First-principles data

[PET-OMAD-S (machine-learned potential)] hexagonal close-packed Mg, biaxially strained by +2% in the (0001) plane (remark: without LO-TO splitting): highest phonon wavenumber at q = 0 (without LO–TO splitting) = 250 cm⁻¹; vs expt.: unstrained Mg (hcp, P63/mmc): highest zone-centre phonon = 7.23 THz (290 K, Γ3+ mode, from force-constant fit to measured phonon data)
[EAM (force field)] FeCoNi (Imm2) (remark: without LO-TO splitting): highest phonon wavenumber at q = 0 (without LO–TO splitting) = 265 cm⁻¹
[vdW-DF2] zinc-blende GaSb (F-43m), biaxially strained by +4.5% in the (001) plane (remark: without LO-TO splitting): highest phonon wavenumber at q = 0 (without LO–TO splitting) = 166 cm⁻¹; vs expt.: GaSb (F-43m): highest zone-centre phonon = 226 cm⁻¹ (by Raman scattering, on a bulk sample)
[SevenNet-0 (machine-learned potential)] Mg3CdN (Pm-3m) (remark: without LO-TO splitting): highest phonon wavenumber at q = 0 (without LO–TO splitting) = 315 cm⁻¹